* wurtzite zinc(II) oxide: B3LYP calculated Eg (direct) 2.894 eV [experimental value: band gap = 3.35 eV (300 K)]
* rock-salt CaS (space group Fm-3m), +0.8% biaxial strain in the (001) plane: GW (G0W0@PBE) calculated Eg (direct) 4.978 eV [experimental value: unstrained CaS (Fm-3m): smallest direct gap = 5.34 eV]